Q: What does PET-MAD-S 1.6 (machine-learned potential) give for the (100) surface plane of CsPbBr₃ [I4/mcm] (15.9 Å slab)?
A: The surface energy σ is 0.13 J m-2.

Q: What does PBEsol give for YInGa₂Al₂N₆ [Cm]?
A: The formation enthalpy is -0.84 eV/atom.

Q: What does WC give for P substituting for Si (next to 4 Si) in SnSi7 [P-43m] (1 in 28)?
A: The computed HOMO-LUMO gap is 0.000 eV.

Experiment gives the (100) surface of Ga2O3 (C2/m) an electron affinity of 4 eV (single crystal, (100) face, photoemission spectroscopy).
Task: estimate the PBE result for the (100) surface plane of monoclinic Ga₂O₃ (17.9 Å slab).
Answer: E_vac − E_CBM 4.81 eV

Task: estimate the PBEsol result for the (100) surface of CoNi2Si6 [Immm] (5.7 Å film).
Answer: E_vac − EF 4.94 eV

Task: estimate the PBEsol result for a neutral Au-site vacancy (V_Au) (next to 2 As and 1 P) in ordered Sr₂Au₂As₀.₅P₀.₅Bi [Imm2] (24 atoms/cell).
Answer: average nearest-neighbor outward relaxation at the defect site 0.041 Å and largest displacement of a host atom 0.149 Å

Task: estimate the vdW-DF-cx result for Sb substituting for Se (Sb_Se) (next to 3 Ga) in TlGaSSe [P3m1] (1/8 substitution) (remark: doubtful: it includes the strain energy of another functional's geometry).
Answer: substitutional energy 1.74 eV

Q: What does PBE give for In substituting for Ge (site 6 of 8) in SiGe2N4 [P1] (1 in 8) (remark: doubtful: it includes the strain energy of another functional's geometry)?
A: The substitutional energy is 3.03 eV.

Q: What does MACE-MPA-0 (machine-learned potential) give for Al3GaN4 [P63mc]?
A: The energy of mixing ΔE_mix (reference states: GaN and AlN, both in space group P63mc) is 1.980 meV atom⁻¹.

Task: estimate the r2SCAN result for Bi substituting for Se (site 1 of 2) in Se [C2] (under +2% of biaxial strain in the (11-20) plane, 4.17% Bi).
Answer: computed HOMO-LUMO gap 0.000 eV

Q: What does PBE give for a neutral Ba vacancy (site 1 of 3) in Ba5SrO6 [C2/m] (24-atom cell)?
A: The total spin moment ms of the cell is 2 Bohr magnetons and the maximum atom-resolved spin moment is 0.244 Bohr magnetons.

Q: What does r2SCAN give for a neutral Co-site vacancy (V_Co) in CoAl₂O₄ spinel (56 atoms per supercell, pure elements as reference)?
A: The defect formation enthalpy ΔHf is 3.60 eV.

Task: estimate the PBEsol result for Be₂LaYO₅ [Cc].
Answer: formation enthalpy -3.20 eV/atom

Task: estimate the HSE06@PBE result for alpha-spodumene (LiAlSi₂O₆).
Answer: computed bandgap 7.23 eV

Task: estimate the PET-OMat-S (machine-learned potential) result for In₃AsSb₂ [I4̄m2].
Answer: V/N 34.2 Å³/atom

Q: What does PBEsol give for TiSnS₄ [Imma]?
A: The a is 6.853 Å, the length of lattice vector b is 7.305 Å, the unit-cell parameter c is 10.16 Å, the ρ is 3.851 g/cc, the average nearest-neighbour interatomic distance is 2.454 Å and the smallest interatomic separation is 2.417 Å.